monoclinic InGaTe2 in C2/m, monoclinic
functional: r2SCAN meta-GGA
remark: doubtful
mean Fermi speed: 8.422 10⁵ m/s

L12 Fe3Ga in Pm-3m
functional: GGA-PBEsol
mean Fermi speed: 2.763 10⁵ m/s
highest spin magnetic moment among all atomic sites: 2.373 Bohr magnetons
experimental value: Fe3Ga (Fm-3m): ordered moment 2.5 μB (for Fe)

hexagonal VP2 in P6/mmm, hexagonal
functional: r2SCAN meta-GGA
remark: doubtful
mean Fermi speed: 4.937 10⁵ m/s

rhombohedral In2NAs in R3m, rhombohedral, -3% biaxial strain parallel to (0001)
functional: GGA-PBE
remark: doubtful
mean Fermi speed: 3.642 10⁵ m/s

rhombohedral AgAl3 in R-3m, rhombohedral, using the NiAl3 cell parameters
functional: GGA-PBE
mean Fermi speed: 9.110 10⁵ m/s
free-carrier plasma energy averaged over all directions: 9.440 eV
intraband plasma energy for polarisation parallel to the basal plane: 10.03 eV
free-carrier plasma energy in the c direction: 8.145 eV
direction-averaged ρλ: 6.767 10⁻¹⁶ Ω m²
ρ0λ within the basal plane: 6.218 10⁻¹⁶ Ω m²

austenite (Fe)
functional: GGA-PBE
remark: not the ground state
mean Fermi speed: 3.764 10⁵ m/s
spin polarization near the Fermi level: 13.02 %
VRH shear modulus G: 141.4 GPa
Young's modulus E in the Hill approximation: 347.0 GPa
stiffness matrix element C44: 184.8 GPa
highest spin magnetic moment among all atomic sites: 1.000 Bohr magnetons
experimental value: Young's modulus 120 GPa (austenite (fcc), 1185 K, dynamic technique), C44 77 GPa (fcc, 1428 K), ordered moment 0.7 μB (γ (fcc), for Fe, approximate, metastable γ-Fe at low temperature); Fe (α bcc, Im-3m): shear modulus 82 GPa

orthorhombic BaSi in Cmcm, orthorhombic, under 1 GPa
functional: GGA-PBEsol
remark: doubtful
mean Fermi speed: 2.981 10⁵ m/s

TiCo2Mn in Fm-3m
functional: DFT-LDA
mean Fermi speed: 2.637 10⁵ m/s
highest spin magnetic moment among all atomic sites: 2.773 Bohr magnetons